Computed values

| Crystal | Space group | System | Method | Remark | Result | observed |
|---|---|---|---|---|---|---|
| Al4SbPBi2 | I-4 | - | r2SCAN | - | lowest optical phonon at the zone centre (negative if imaginary) 59.86 cm⁻¹ | - |
| K<sub>2</sub>Au<sub>2</sub>SeS<sub>3</sub> | Amm2 | - | r2SCAN | - | formation energy -0.71 eV per atom | - |
| Ti<sub>2</sub>ZnGa | P4/mmm | - | PBEsol | - | volume 14.9 Å³ per atom | - |
| Na<sub>2</sub>CsNbO<sub>4</sub> | I-42m | under biaxial strain of -1% in the (001) plane | PBEsol | without LO-TO splitting | highest zone-center phonon frequency 803 cm⁻¹ | - |
| CaIrNiP<sub>2</sub> | I-4m2 | - | r2SCAN | - | volume 15.0 Å³ per atom | - |
| hexagonal LiO | P63/mmc | - | r2SCAN+D3(BJ)-ATM | - | lowest optical phonon at the zone centre (negative if imaginary) 141.1 cm⁻¹; mean electronic relative permittivity 2.890; long-wavelength refractive index (mean over directions) 1.700; birefringence (extraordinary less ordinary index) 0.310 | - |
| Mg<sub>2</sub>CoSn | P6<sub>3</sub>/mmc | - | PBEsol | - | formation energy -0.14 eV per atom | - |
| BaSrZr2O6 | Imm2 | - | HSE12 | - | computed band gap 5.50 eV | - |
| Ruddlesden-Popper strontium orthotitanate | I4/mmm | - | HSE06 | - | computed band gap 3.51 eV | band gap 3.5 eV (powder, UV-Vis against BaSO4) |
| AgCuIn<sub>2</sub>Se<sub>4</sub> | I-42m | - | PET-OMat-S (machine-learned potential) | - | bulk modulus 49 GPa | - |
| carbon dioxide | R-3m | at p = 6 GPa | PBEsol+D3(BJ) | - | lowest optical phonon at the zone centre (negative if imaginary) 250.9 cm⁻¹ | - |
| NbSi<sub>3</sub>CGe<sub>3</sub> | Pmm2 | - | HSE06 | - | lowest optical phonon at the zone centre (negative if imaginary) 78.95 cm⁻¹ | - |